| crystal | symmetry | system | method | remark | result | lab value |
|---|---|---|---|---|---|---|
| B19 WIr | Pmma | -0.75% biaxial strain in the (010) plane | SevenNet-0 (machine-learned potential) | - | lowest ω_opt(Γ) (< 0 if imaginary) 67.15 1/cm | - |
| orthorhombic Pb₂SrSiCl₂ | #71 | - | rVV10 | - | lowest ω_opt(Γ) (< 0 if imaginary) 36.79 1/cm | - |
| tetragonal AgKPo | #129 | - | PET-MAD-S 1.6 (machine-learned potential) | - | lowest ω_opt(Γ) (< 0 if imaginary) 25.55 1/cm | - |
| LaScGa2 | P4/mmm | - | r²SCAN+SOC | - | V/N 22.4 Å^3/atom | - |
| monoclinic CdZn₅MgSe₇ | #8 | - | PBEsol | - | enthalpy of formation -0.72 eV/atom | - |
| wurtzite zinc monoxide | #186 | +1% strain applied along the [112̄0] axis | HSE06 | - | calculated band-gap energy 2.50 eV | unstrained ZnO (P63mc): band gap = 3.37 eV (300 K) |
| tetragonal AuAgYMg | #139 | - | r²SCAN | - | calculated band-gap energy 0.00 eV | - |
| rhombohedral Al₄CuPtRh₂ | #166 | - | r²SCAN | - | lowest ω_opt(Γ) (< 0 if imaginary) 85.88 1/cm | - |
| tetragonal GaCo₂LiO₄ | #121 | - | HSE06 | not the ground state | density ρ 4.688 g cm⁻³; average nearest-neighbor distance 1.904 Å; lattice constant a 4.519 Å; lattice constant c 8.967 Å; mean distance d_avg of the 4 nearest atoms from the Co site 1.979 Å | - |
| tetragonal Li₂NaBrI₂ | #139 | external pressure of 2 GPa | PBEsol | without LO-TO splitting | highest Γ-point phonon frequency 206 1/cm | - |
| tetragonal Sn₂ZrHf₃ | #115 | (001) biaxial strain, ε = -0.5% | PET-OMat-S (machine-learned potential) | - | lowest ω_opt(Γ) (< 0 if imaginary) 56.89 1/cm | - |
| rhombohedral RhCaF₆ | #148 | - | PBEsol | - | enthalpy of formation -2.43 eV/atom | - |
| monoclinic AlNaSe₂ | #15 | (001) biaxial strain, ε = -0.8% | HISS | - | lowest ω_opt(Γ) (< 0 if imaginary) 63.55 1/cm | - |
| rhombohedral Ga₃B₂P₅ | #160 | - | PBEsol | - | enthalpy of formation -0.19 eV/atom | - |
| WNbC2 | P31m | - | r²SCAN | - | density ρ 10.73 g cm⁻³; average nearest-neighbor distance 2.095 Å; lattice constant a 5.254 Å; lattice constant c 5.842 Å; avg. 1NN shell distance (Nb site) 2.196 Å | - |
| monoclinic AlInSc₂N₄ | #12 | -1.6% strain applied along the [100] axis | PBEsol | - | strain energy 3.267 meV atom⁻¹; applied uniaxial stress (σ > 0 for tension) -5.849 GPa | - |
| orthorhombic CoIrGeSi | #31 | - | PBEsol | - | enthalpy of formation -0.47 eV/atom | - |
| tetragonal K₂Cs₂OCl₂ | #139 | - | HSE06 | - | V/N 34.0 Å^3/atom | - |
| cubic VCu₃S₄ | #215 | - | r²SCAN | - | V/N 17.7 Å^3/atom | volume = 19.59 Å³/atom (diffraction) |
| CaO | Pm-3m | - | PBEsol | without LO-TO splitting | highest Γ-point phonon frequency 136 1/cm | CaO (Fm-3m): highest zone-centre phonon = 295 cm⁻¹ (infrared dielectric response) |
| tetragonal InB₄P₄Sb | #82 | - | r²SCAN | without LO-TO splitting | highest Γ-point phonon frequency 704 1/cm | - |
| rhombohedral PtRu₃Sc₂ | #166 | - | r²SCAN | - | V/N 16.4 Å^3/atom | - |
| tetragonal PtBa₃O₄ | #139 | - | HSE06 | - | calculated band-gap energy 2.97 eV | - |
| cubic Be₃MgTe₄ | #215 | - | LDA | - | V/N 24.2 Å^3/atom | - |